scandium tantalum niobium oxide Sc₂TaNbO₈ (Cmmm, #65), (010) slab, t_film = 10.4 Å; r2SCAN+D3(BJ)-ATM; conduction band minimum below the vacuum level: 4.84 eV
niobium vanadium nitride NbVN₂ (P6̄m2, #187), (112̄0) slab, t_film = 8.6 Å; PW91; electronic density of states near the Fermi level (within about 0.2 eV): 0.657 states/eV per atom
strontium copper oxide Sr₂CuO₄ (I4/mmm, #139), (001) slab, t_film = 18.1 Å; LDA; average nearest-neighbor distance ⟨d_NN⟩: 2.058 Å; geometric slab thickness excluding atomic radii: 15.87 Å; min. internuclear distance: 1.895 Å
Nb2AlC MAX phase (P63/mmc), (10-10) surface, 10.8 Å film; r²SCAN; electronic density of states near the Fermi level (within about 0.2 eV): 0.548 states/eV per atom
Si₇Ge₂C₂Sn₃ (Cm, #8); PET-MAD-S 1.6 (machine-learned potential); θ_D from elastic constants: 415.1 K
gallium aluminum oxide Ga₃AlO₆ (R3, #146), substitutional germanium on the gallium site (site 2 of 3), x_Ge = 16.7%; mBJ; total spin moment per cell: 1 μB; max. atomic spin moment m_s: 0.466 μB
PbSiC₂ (P3m1, #156); HSE06@PBE; calculated electronic band gap: 0.99 eV
thorium scandium arsenide ThSc₃As₄ (Pm3̄m, #221), neutral thorium-site vacancy, pure-element reservoirs, 32-atom supercell; MS2 (remark: doubtful: it includes the strain energy of another functional's geometry); formation enthalpy: 4.20 eV
Se (Pm-3m); PBEsol+D3(BJ); electronic density of states near the Fermi level (within about 0.4 eV): 0.474 states/eV per atom
TiO₂-II (001) (Pbcn, #60), t_film = 4.9 Å; SCAN; conduction band minimum below the vacuum level: 4.50 eV [measured: TiO2 (phase not stated): electron affinity 4.2 eV (approximate, solar cell photoanode)]
Na2TiMoO6 (R3), Al substituting for Ti, 1 in 4; optB86b-vdW (remark: doubtful); total spin moment per cell: 0.333 μB; max. atomic spin moment m_s: 0.027 μB
Rb2Sn2O3 (R-3m), Na substituting for Rb (site 1 of 2), 1 in 8; HSE; calculated largest spacing between adjacent energy levels near the Fermi level: 2.426 eV; calculated gap between the highest occupied and lowest unoccupied levels: 2.426 eV
HfTiGe₂O₈ (Immm, #71); GGA-PBE; volume: 10.8 Å3/atom
wurtzite BP (112̄0), t_film = 9.5 Å; PBE+D3(BJ) (remark: doubtful: it includes the strain energy of another functional's geometry); γ_surf: 2.12 J/m²
KMgNiO6I (P312), (11-20) surface, 5.2 Å film; r²SCAN; max. atomic spin moment m_s: 1.041 μB
Mn₂SiGe (100) (P2₁, #4), t_film = 9.2 Å; r²SCAN (remark: doubtful); E_vac − E_F: 4.43 eV
SrCa3O4 (R-3m), (11-20) surface, 5.2 Å film; GGA-PBE (remark: doubtful: it includes the strain energy of another functional's geometry); γ_surf: 1.51 J/m²
scandium gold tin germanide Sc₂Au₂SnGe (P4̄m2, #115); SCAN; harmonic mean of the directional hole effective masses: 0.258 m_0; energy relative to the composition-weighted average of ScAuSn and ScAuGe in their F4̄3m forms: 13.38 meV atom⁻¹
Nb (Im-3m), (001) surface, 6.6 Å film; GGA-PBE; γ_surf: 2.59 J/m² [measured: Nb (Im-3m): mean surface energy 2.1 J/m² (high temperature, printed temperature unit doubtful)]
zirconium titanium silicide ZrTiSi₂ (P2₁/m, #11), (010) slab, t_film = 5.5 Å; PW91; E_vac − E_F: 3.89 eV
alpha-quartz GeO2 (P3221), (0001) surface, 7.6 Å film; GGA-PBEsol; average nearest-neighbor distance ⟨d_NN⟩: 1.758 Å; geometric slab thickness excluding atomic radii: 5.561 Å; min. internuclear distance: 1.728 Å
hafnium tungsten oxide HfWO₄ (P2₁, #4), (100) slab, t_film = 9.9 Å; GGA-PBE; average nearest-neighbor distance ⟨d_NN⟩: 2.020 Å; geometric slab thickness excluding atomic radii: 9.147 Å; min. internuclear distance: 1.901 Å
ZrTiGe₂Si₂ (110) (F222, #22), t_film = 6.5 Å; PET-MAD-S 1.6 (machine-learned potential); γ_surf: 1.55 J/m²
barium platinum gold arsenide Ba₂PtAuAs₂ (P6̄m2, #187); GGA-PBEsol; a: 4.399 Å; lattice parameter c: 9.373 Å; ρ_calc: 8.633 g/cm^3; average nearest-neighbor distance ⟨d_NN⟩: 2.827 Å; min. internuclear distance: 2.540 Å
WMoSi4 (P4/mmm), (110) surface, 4.5 Å film; optB88-vdW (remark: doubtful: it includes the strain energy of another functional's geometry); γ_surf: 2.23 J/m²
In2AlNSb2 (P3m1), neutral In vacancy (4-fold site), 24-atom cell, from the pure elements; LDA (remark: doubtful: it includes the strain energy of another functional's geometry); formation enthalpy: 0.87 eV
gallium nitride GaN, (101̄0)-oriented slab, roughly 14 Å in thickness, outermost Ga sites occupied by In; GGA-PBEsol; conduction band minimum below the vacuum level: 4.26 eV
W₃MoGeSi₇ (Pm, #6), neutral silicon-site vacancy (site 2 of 7), pure-element reservoirs, 24-atom supercell; rev-vdW-DF2 (remark: doubtful: it includes the strain energy of another functional's geometry); formation enthalpy: 2.48 eV
cubic WO₃; GGA-PBEsol; a: 3.799 Å; ρ_calc: 7.019 g/cm^3; average nearest-neighbor distance ⟨d_NN⟩: 1.900 Å; mean bond length at the W site for 6-fold coordination: 1.900 Å [measured: a = 3.772 Å (powder); WO3 (P21/c): density 7.16 g/cm³]
nickel arsenide NiAs, (112̄0)-oriented slab, roughly 7 Å in thickness, outermost Ni sites occupied by Fe; GGA-PBEsol; calculated electronic band gap: 0.00 eV
scandium indium nitride ScIn₂N₃ (Cc, #9); MACE-MPA-0 (machine-learned potential); VRH shear modulus G: 44.98 GPa; Young's modulus E in the Hill approximation: 119.3 GPa; Poisson's ratio from the Hill-averaged bulk and shear moduli: 0.326; longitudinal sound velocity v_l (polycrystalline): 5.567 km/s; polycrystalline shear wave velocity: 2.829 km/s; θ_D from elastic constants: 377.9 K
PTaC2 (R3m), (11-20) surface, 12.1 Å film; GGA-PBEsol; calculated electronic band gap: 0.00 eV